When Ca2AgAl4Si3 [P-4m2, #115] is calculated with DFT-r2SCAN, the cell volume per atom is 20 Å³/atom.

We ran DFT-r2SCAN on Pt5CuAg2 [I4/mmm, #139] and found that its cell volume per atom is 15 Å³/atom.

When (SCl3)(ICl4) [P21/c] is calculated with r2SCAN+rVV10, the cell volume per atom is 27 Å³/atom.

When LaNb2Ir2 [I4/mmm] is calculated with DFT-r2SCAN, the cell volume per atom is 21 Å³/atom.

We ran DFT-r2SCAN on Rh8PdPt2 [C2/m, #12] and found that its cell volume per atom is 14 Å³/atom.

We ran DFT-r2SCAN on ZrCrSi [I4/mmm, #139] and found that its cell volume per atom is 17 Å³/atom.

We ran DFT-r2SCAN on TiCrRuAl [F-43m] and found that its cell volume per atom is 14 Å³/atom.

When β-MnB is calculated with DFT-r2SCAN, the cell volume per atom is 8 Å³/atom. Experiment gives MnB (Pnma) a volume of 8.59 Å³/atom (300 K, diffraction).

When AcCoSbO6 [C2] is calculated with r2SCAN+U, the cell volume per atom is 14 Å³/atom.

We ran DFT-r2SCAN on HgCr4Se8 [F-43m] and found that its cell volume per atom is 23 Å³/atom.

When Na4Sc3SbSe8 [R-3m, #166] is calculated with DFT-r2SCAN, the cell volume per atom is 24 Å³/atom.

When Tl4LaY3Te8 [R-3m, #166] is calculated with r2SCAN+rVV10, the cell volume per atom is 35 Å³/atom.

When Y6PtSe5 [C2/m] is calculated with DFT-r2SCAN, the cell volume per atom is 25 Å³/atom.

We ran DFT-r2SCAN on TaMnRh6 [P4/mmm, #123] and found that its cell volume per atom is 14 Å³/atom.

When LaRu2SiC [Cmcm, #63] is calculated with DFT-r2SCAN, the cell volume per atom is 16 Å³/atom.

We ran DFT-r2SCAN on Hf3TaC4 [Cmmm, #65] and found that its cell volume per atom is 12 Å³/atom.

When Mg2InVO6 [R3, #146] is calculated with DFT-r2SCAN, the cell volume per atom is 11 Å³/atom.

We ran r2SCAN+U on Li7Ni5O12 [C2, #5] and found that its cell volume per atom is 8 Å³/atom.

When ScHf2Rh5 [Pbam, #55] is calculated with DFT-r2SCAN, the cell volume per atom is 16 Å³/atom.

We ran r2SCAN+U on K2VF5·H2O [C2/c, #15] and found that its cell volume per atom is 14 Å³/atom. Measurements on it find a volume of 13.87 Å³/atom (293 K, diffraction).

We ran DFT-r2SCAN on Sc2NiCu3 [R-3m] and found that its cell volume per atom is 14 Å³/atom.

When V4MoPt5 [P4/mmm, #123] is calculated with DFT-r2SCAN, the cell volume per atom is 14 Å³/atom.

When La2O2Se [I4/mmm, #139] is calculated with DFT-r2SCAN, the cell volume per atom is 21 Å³/atom. Experimentally, La2O2Se (P-3m1) has a volume of 20.44 Å³/atom (diffraction).

When Pd4Pt3Ga [C2/m, #12] is calculated with DFT-r2SCAN, the cell volume per atom is 15 Å³/atom.

We ran r2SCAN+U on Cr4Si2O7Cl2 [Pc, #7] and found that its cell volume per atom is 14 Å³/atom.

When Pb4GeS5 [I4, #79] is calculated with r2SCAN+rVV10, the cell volume per atom is 25 Å³/atom.

When C12H8Ag3N3O7 [P-1, #2] is calculated with r2SCAN+rVV10, the cell volume per atom is 11 Å³/atom.

When MgInBi [F-43m] is calculated with r2SCAN+rVV10, the cell volume per atom is 29 Å³/atom.

When CaAl2TiO6 [C2/c, #15] is calculated with DFT-r2SCAN, the cell volume per atom is 12 Å³/atom.

When Ca9CdO10 [C2/m] is calculated with DFT-r2SCAN, the cell volume per atom is 14 Å³/atom.

When Li3TaO4 [C2/m, #12] is calculated with DFT-r2SCAN, the cell volume per atom is 9 Å³/atom. Experimentally, Li3TaO4 (C2/c) has a volume of 9.43 Å³/atom (293 K, diffraction).

When BaPt3P3 [Pm-3n] is calculated with DFT-r2SCAN, the cell volume per atom is 21 Å³/atom.